compound	symmetry	system	expt.	method	mean atomic volume [A^3/atom]
SrHgHf2O6	Cmcm, no. 63	-	-	r2SCAN meta-GGA	13.2
ClF3	Cmc21, no. 36	-	ClF3 (P21/c): volume = 16.09 Å³/atom (diffraction)	rev-vdW-DF2	15.3
GaAlO3	R-3, no. 148	-	-	r2SCAN meta-GGA	9.1
NbCu4	P2/m, no. 10	-	-	r2SCAN meta-GGA	12.7
GeSeS2	P212121, no. 19	-	-	r2SCAN meta-GGA	26.3
Ba3MoOSe4	P-1, no. 2	-	-	r2SCAN meta-GGA	30.3
Sr5PtC2S2	Cm	-	-	r2SCAN meta-GGA	28.1
Cu3WO5	C2/m, no. 12	-	-	r2SCAN+U	13.7
BaMoO3	Pn-3, no. 201	-	-	r2SCAN meta-GGA	14.5
AgMn2GaTe4	C2, no. 5	-	-	r2SCAN+rVV10	28.6
Zn3Sn3P4	P1	-	-	r2SCAN+rVV10	23.4
Ag12GaI4	C222, no. 21	treated as non-magnetic	-	r2SCAN+rVV10	23.7
Cs8MoAs14O4	C2, no. 5	-	-	r2SCAN+rVV10	33.7
Ba3Nb2Mo2O12	I-42d, no. 122	-	-	DFT (PBEsol)	13.4
MgZnScAlS5	P3m1, no. 156	-	-	r2SCAN meta-GGA	20.4
Mn4Ni7Zn	P4/mmm	-	-	r2SCAN meta-GGA	11.6
Cu3PdSbSe5	P-1, no. 2	-	-	r2SCAN+rVV10	20.9
Li2CaC4	Pnma, no. 62	-	-	r2SCAN meta-GGA	13.1
SiO2	I-42d	-	SiO2 (P3221): volume = 13.03 Å³/atom (diffraction)	r2SCAN+rVV10	14.4
TiTaCr	C2, no. 5	-	-	r2SCAN meta-GGA	16.1
Ba2HfNb4O9	P4/mmm, no. 123	-	-	r2SCAN meta-GGA	13.6
GaAl3O6	I41/amd	-	-	r2SCAN meta-GGA	9.3
Cs2ZnSn	Cmcm, no. 63	-	-	r2SCAN meta-GGA	44.1
MgZn4Te4Se	R3m, no. 160	-	-	HSE06+D3	27.2